{"formula": "PdCu5Sn2", "sg": "Pm", "case": "+1% uniaxial strain along [100], other dimensions held", "xc": "AM05", "calculated energy gap [eV]": 0.00}
{"formula": "trigonal WVS3Se", "sg": "#156", "xc": "DFT-PBE", "remark": "doubtful: it includes the strain energy of another functional's geometry", "heat of formation [eV per atom]": -0.75}
{"formula": "ScPb2TaS6", "sg": "Fm-3m", "xc": "DFT-r2SCAN", "calculated minimum direct band gap [eV]": 0.415}
{"formula": "hexagonal ScN (scandium nitride)", "sg": "#194", "xc": "vdW-DF-cx", "calculated minimum direct band gap [eV]": 1.103, "measured": "ScN (rock-salt, Fm-3m): smallest direct gap 2.1 eV"}
{"formula": "fluorite-type platinum dialuminide", "xc": "DFT-r2SCAN", "remark": "without LO-TO splitting", "top zone-centre optical mode [cm-1]": 295}
{"formula": "orthorhombic Mg3ZnO4", "sg": "#65", "case": "(001)-plane biaxial strain: -1%", "xc": "WC", "calculated minimum direct band gap [eV]": 3.470}
{"formula": "K2NiF4-type Sr2CrO4", "xc": "DFT-PBEsol", "net spin moment [μB/atom]": 0.28}
{"formula": "monoclinic Si2GeO6", "sg": "#5", "case": "(001)-plane biaxial strain: -2%", "xc": "DFT-HSE06", "calculated energy gap [eV]": 6.56}
{"formula": "tetragonal FeCo2Ni", "sg": "#123", "case": "+2% strain along the [100] axis, no transverse cell relaxation", "xc": "DFT-PBE", "near-Fermi-level density of states (DOS, window half-width ≈ 0.2 eV) [states/eV per atom]": 0.913, "spin polarization ratio near the Fermi energy [%]": -54.24, "maximum atom-resolved spin moment [μ_B]": 2.560}
{"formula": "hexagonal AlBP2", "sg": "#187", "xc": "rev-vdW-DF2", "heat of formation [eV per atom]": 0.41}
{"formula": "orthorhombic KScSn2O6", "sg": "#38", "xc": "MACE-MPA-0 (machine-learned potential)", "remark": "without LO-TO splitting", "top zone-centre optical mode [cm-1]": 733}
{"formula": "In3GaSe3S", "case": "two-dimensional (2D) nanosheet, -0.75% in-plane biaxial strain", "xc": "DFT-PBE", "remark": "doubtful", "hole effective mass (harmonic mean over directions) [mₑ]": 0.323}
{"formula": "Fe2Co3Au3", "sg": "P-4m2", "xc": "EAM (force field)", "volume per atom [Å³ per atom]": 13.4}
{"formula": "NaAg4Sn2", "sg": "R-3m", "xc": "DFT-PBEsol", "calculated density [g/cm³]": 7.659, "nearest-neighbor distance averaged over all atoms [Å]": 2.852, "unit-cell parameter a [Å]": 4.624, "length of lattice vector c [Å]": 24.30, "average distance from the Sn site to its 10 nearest neighbors [Å]": 3.028}
{"formula": "tetragonal Hf2TiN3", "sg": "#139", "xc": "DFT-PBEsol", "unit-cell parameter a [Å]": 3.123, "length of lattice vector c [Å]": 13.27, "calculated density [g/cm³]": 11.47, "nearest-neighbor distance averaged over all atoms [Å]": 2.168}
{"formula": "cubic NiAg", "sg": "#221", "xc": "DFT-PBEsol", "calculated density [g/cm³]": 10.29, "nearest-neighbor distance averaged over all atoms [Å]": 2.595, "unit-cell parameter a [Å]": 2.996, "shortest Ag nearest-neighbor distance [Å]": 2.595}
{"formula": "tetragonal PbGeP2", "sg": "#122", "xc": "DFT-PBE", "lowest zone-center optical phonon frequency (negative if imaginary) [cm-1]": 48.00}
{"formula": "Ba3ZrPbSnO9", "sg": "Amm2", "xc": "SevenNet-l3i5 (machine-learned potential)", "heat of formation [eV per atom]": -2.37}
{"formula": "CdSn3O4", "case": "two-dimensional (2D) nanosheet, +2% in-plane uniaxial strain perpendicular to the shortest lattice vector", "xc": "MACE-MPA-0 (machine-learned potential)", "elastic strain energy [meV per atom]": 2.590, "uniaxial stress (tension positive) [N/m]": 1.041}
{"formula": "hexagonal YZn5", "sg": "#191", "xc": "DFT (LDA)", "near-Fermi-level density of states (DOS, window half-width ≈ 0.2 eV) [states/eV per atom]": 0.309}
{"formula": "CuCrS2", "sg": "R3m", "case": "+1% biaxial strain in the (0001) plane", "xc": "DFT-PBEsol", "volume per atom [Å³ per atom]": 15.9, "measured": "unstrained CuCrS2 (R3m): volume 16.20 Å³/atom (4 K, diffraction)"}
{"formula": "tetragonal Sr2SbH", "sg": "#123", "xc": "SevenNet-l3i5 (machine-learned potential)", "second-order elastic constant C44 [GPa]": 13.41}
{"formula": "w-boron nitride", "sg": "#186", "case": "(0001)-plane biaxial strain: +1.5%", "xc": "DFT-r2SCAN", "remark": "without LO-TO splitting", "top zone-centre optical mode [cm-1]": 1124, "measured": "unstrained BN (hexagonal layered (h-BN), P63/mmc): highest zone-centre phonon 1365 cm⁻¹ (powder, Raman spectroscopy)"}
{"formula": "19H-silicon carbide", "case": "(11-20) in-plane biaxial strain of +2.25%, no out-of-plane cell relaxation", "xc": "GFN1-xTB (tight binding)", "electron effective mass m* [mₑ]": 0.64, "measured": "unstrained SiC (phase not stated): electron mass 0.6 m_e (mean value)"}
{"formula": "rhombohedral TlGaTe2 (thallium gallium telluride)", "sg": "#166", "xc": "DFT-PBEsol", "volume per atom [Å³ per atom]": 28.0, "measured": "TlGaTe2 (I4/mcm): volume 30.48 Å³/atom (diffraction)"}
{"formula": "cubic CeRu4P12", "sg": "#204", "xc": "DFT (LDA)", "volume per atom [Å³ per atom]": 14.9}
{"formula": "La3LuO6", "sg": "R-3", "xc": "DFT-PBE", "electron effective mass m* [mₑ]": 0.59}
{"formula": "cubic WNi2Cu", "sg": "#225", "xc": "DFT-PBE", "heat of formation [eV per atom]": 0.12}
{"formula": "tetragonal Cs2CuAsBr6", "sg": "#123", "xc": "PET-OMAD-S (machine-learned potential)", "volume per atom [Å³ per atom]": 29.7}
{"formula": "cuprite (cuprous oxide)", "case": "(111) in-plane biaxial strain of +2.4%, no out-of-plane cell relaxation", "xc": "DFT-r2SCAN", "calculated minimum direct band gap [eV]": 0.666, "measured": "unstrained Cu2O (Pn-3m): band gap 2.1 eV (298 K)"}
{"formula": "monoclinic Ta6WB7", "sg": "#12", "xc": "DFT-r2SCAN", "heat of formation [eV per atom]": -0.64}
{"formula": "body-centered cubic niobium", "xc": "DFT-r2SCAN", "B0 [GPa]": 179, "measured": "bulk modulus 175.7 GPa (isothermal, diamond anvil cell XRD)"}